Simulation summary

Compound; Symmetry; System; experiment; Method; Remark; Result
antiperovskite Co3CuN; -; -; -; DFT-PBEsol; -; "density of states within about 0.2 eV of the Fermi level 1.309 states/eV per atom; spin polarisation near the Fermi level -65.29 %; shear modulus (Hill average) 105.9 GPa; Young's modulus (Hill average) 276.0 GPa; elastic constant C11 441.8 GPa; elastic constant C12 129.3 GPa"
Hg7S2Se3Te2; R3m; -; -; PET-OMAD-S (machine-learned potential); -; energy of formation -0.16 eV/atom
TaWSe3Te; P3m1, no. 156; [0001]–[1-100] shear strain: +3%; -; HSE06+D3(BJ); -; "density of states within about 0.2 eV of the Fermi level 0.428 states/eV per atom; energy relative to the unstrained cell 1.297 meV/atom; shear stress 0.626 GPa"
Hf4PdPt3Ge4; P-43m, no. 215; at the lattice parameters of Ti4PdPt3Ge4; -; OFR2; -; computed smallest direct gap 1.094 eV
Ba3Zr2PbO9; P-3m1; -1.5% biaxial strain in the (0001) plane; -; B1WC; -; computed band gap 4.46 eV
NiAsS; Pmn2_1, no. 31; -; NiAsS (P213): volume = 15.34 Å³/atom (diffraction); HISS; -; volume 15.4 Å³/atom
Sr2Mg3O5; Immm, no. 71; -; -; rigid-ion Morse (force field); -; volume 13.1 Å³/atom
SrCaZnN2; I4mm; -; -; DFT-HSE06; -; volume 17.7 Å³/atom
Nb2MoZn; P4/mmm; -2.25% uniaxial strain along [110]; -; DFT-PBEsol; -; lowest optical phonon at the zone centre (negative if imaginary) 133.4 cm⁻¹
spinel Sc2MgSe4; -; -; -; DFT-r2SCAN; -; "lowest optical phonon at the zone centre (negative if imaginary) 70.22 cm⁻¹; mean lattice thermal conductivity at 300 K 7.684 W/(m K); mean lattice thermal conductivity at 300 K with a single isotope of each element 7.838 W/(m K)"
SrMgZn2Ge2; P-3m1, no. 164; -2.4% (0001) biaxial strain, out-of-plane dimension fixed; -; DFT-PBEsol; -; "density of states within about 0.2 eV of the Fermi level 0.172 states/eV per atom; mean in-plane stress, positive in tension -4.876 GPa"
zinc blende InP; -; +1.6% axial strain in the [110] direction; unstrained InP (F-43m): volume = 25.27 Å³/atom (diffraction); GFN1-xTB (tight binding); -; volume 26.8 Å³/atom
PdCuAl2; P4/mmm, no. 123; at the lattice parameters of PdCuZn2; -; DFT-HSE06; -; computed band gap 0.00 eV
LiZrIrSn; F-43m, no. 216; -; -; DD-PBE0; -; computed band gap 1.83 eV
LiInS2; I41/amd; -; -; SevenNet-l3i5 (machine-learned potential); -; "elastic constant C44 30.26 GPa; Poisson's ratio (Hill average) 0.243; longitudinal speed of sound in a polycrystal 4.676 km/s; transverse speed of sound in a polycrystal 2.726 km/s; elastic Debye temperature 335.2 K"
CSi3; P-6m2, no. 187; -; -; DFT-r2SCAN; -; "lattice constant a 3.422 Å; lattice constant c 11.69 Å; density 2.697 g/cm³; mean distance to the nearest neighbour 2.028 Å; shortest distance from C to its first shell of neighbours 1.916 Å; longest distance from C to its first shell of neighbours 2.053 Å"
Rh3NiGa2; P-3m1, no. 164; [0001]–[11-20] shear strain: +1.5%; -; DFT-PBEsol; -; lowest optical phonon at the zone centre (negative if imaginary) 102.0 cm⁻¹
Mg2Zn3O5; R-3m, no. 166; -; -; DFT-r2SCAN; -; energy of formation -2.15 eV/atom
Mg4Pt3AuGa2; C2; -; -; r2SCAN+SOC; -; volume 17.7 Å³/atom
HfTiAuCu; P4mm; -; -; DFT-PBEsol; without LO-TO splitting; top optical phonon 257 cm-1
CsTlTe; P3m1; -; -; AFQMC; -; cohesive energy 2.581 eV/atom
Ta2Nb3WC6; P3m1, no. 156; -; -; MACE-MPA-0 (machine-learned potential); without LO-TO splitting; top optical phonon 663 cm-1
IrSnSe4; C2/m, no. 12; under biaxial strain of +0.8% in the (100) plane; -; optB86b-vdW; -; computed band gap 0.00 eV
ZnTeO4; P2/c, no. 13; P = 4 GPa; -; DFT-r2SCAN; without LO-TO splitting; top optical phonon 809 cm-1